Calculated properties

TiTa2NbC4 (space group P4mm) / r²SCAN / lattice constant a: 3.143 Å / lattice constant c: 8.859 Å
Sc2S3 (space group C2/c) / HSE06 / theoretical smallest direct gap: 2.106 eV [experimental value: Sc2S3 (Fddd): band gap 2.8 eV]
Zn6InGa8 (space group R-3), (0001) surface, 9.4 Å film / PBEsol / mean distance to the nearest neighbour: 2.583 Å / distance between the film's outermost nuclei: 8.573 Å / shortest distance between two atoms: 2.540 Å
Sc2BiS (space group R-3m), As incorporated on the Bi sublattice, sublattice concentration 1/7 / PBEsol / density of states within about 0.4 eV of the Fermi level: 0.522 states/eV per atom
V6CrGe (space group Pm-3), neutral vanadium vacancy, 32-atom host supercell, chemical potentials taken from the elemental phases / r²SCAN / defect formation energy: 3.13 eV
Mo9NiSi6 (space group C2), neutral Mo vacancy (15-fold site), 32-atom host supercell, chemical potentials taken from the elemental phases / LDA (remark: doubtful: it includes the strain energy of another functional's geometry) / defect formation energy: 2.30 eV
Cs3KAu2P2 (space group Pm), neutral Au antisite on the K site, 32-atom host supercell, chemical potentials taken from the elemental phases / SevenNet-l3i5 (machine-learned potential) / defect formation energy: 0.39 eV
n = 2 Ruddlesden–Popper Sr3Ti2O7, Na incorporated on the Sr sublattice (12-fold site), sublattice concentration 1/6 / HSE06 / theoretical widest gap near the Fermi level: 2.978 eV / theoretical gap between filled and empty levels: 0.000 eV / net spin moment of the cell: 1 μB / largest spin moment on one atom: 0.119 μB [experimental value: undoped Sr3Ti2O7 (I4/mmm): band gap 3.44 eV (powder, 295 K, diffuse reflectance)]
D022 TaPd3 (space group I4/mmm), Sc substituting for Pd (site 1 of 2), 1 in 27 / r2SCAN+SOC / substitution energy: 0.72 eV
SrRuRhP2 (space group I-4m2), Zr substituting for Sr, 1 in 5 / PET-MAD-S 1.6 (machine-learned potential) / substitution energy: 2.30 eV
ordered Hg0.25Zn0.75S (space group R3m) / HSE06 / lattice constant a: 3.911 Å / lattice constant c: 77.37 Å
In2Al5As4Sb3 (space group Cm), neutral As antisite on the Al site (site 4 of 5), 42-atom host supercell, chemical potentials taken from the elemental phases / rMS-RPBEl (remark: doubtful: it includes the strain energy of another functional's geometry) / defect formation energy: 1.94 eV